- Heusler Au₂ZrIn (space group Fm-3m): GGA-PBE volume 19.8 Å³/atom [experiment: volume = 19.05 Å³/atom (diffraction)]
- Ba₂LuPaO₆ (space group Fm-3m): GGA-PBE volume 16.9 Å³/atom
- VFe5Ga2 (space group I41/amd): GGA-PBE formation energy -0.15 eV/atom
- KLaFeO₄ (space group P4/nmm): r2SCAN+U density 5.09 g/cm³
- NaYCu₂O₄ (space group P4/mmm): r2SCAN+rVV10 largest atomic moment 0.48 μB, magnetisation 0.00 T, lead of parallel spins over the best other order -41.3 meV per magnetic atom
- KMgBr₃ (space group R3m): DD-r2SCANH with spin-orbit coupling excess of the least direct gap over the band gap by DD-r2SCANH 0.20 eV
- RbCo₂F₇ (space group I4₁/amd): r²SCAN calculated band gap 1.44 eV
- MnO(SeO₃) (space group P2₁/m): r2SCAN+rVV10 volume 11.7 Å³/atom [experiment: MnO(SeO3) (Pnma): volume = 13.39 Å³/atom (diffraction)]
- Ta₂ReOs (space group Fm-3m): r²SCAN density 19.12 g/cm³, cohesive energy 8.32 eV/atom, states at Fermi level 0.61 per eV per atom
- Cu₂Pd₃F₁₀ (space group P2₁/c): r2SCANh calculated least direct gap 2.61 eV, density 5.49 g/cm³
- Rb₂MgSb₄O₁₂ (space group C2/m): r2SCAN+rVV10 bulk modulus 58 GPa
- HfO₂ (space group Pca2₁): HSE calculated least direct gap 6.33 eV [experiment: HfO2 (monoclinic, P21/c): smallest direct gap = 5.61 eV (powder, 300 K, diffuse reflectance)]
- CsKSe (space group F-43m): r2SCAN+rVV10 formation energy -1.25 eV/atom
- SnCl₂ (space group Cm): HSE calculated band gap 3.91 eV [experiment: SnCl2 (Pnma): band gap = 3.9 eV]
- NaMn3O6 (space group Cm): GGA-PBE volume 11.3 Å³/atom
- Pd₃TeSe₅ (space group P2₁): r2SCAN+rVV10 density 6.80 g/cm³, energy above competing phases 27 meV/atom, cohesive energy 3.56 eV/atom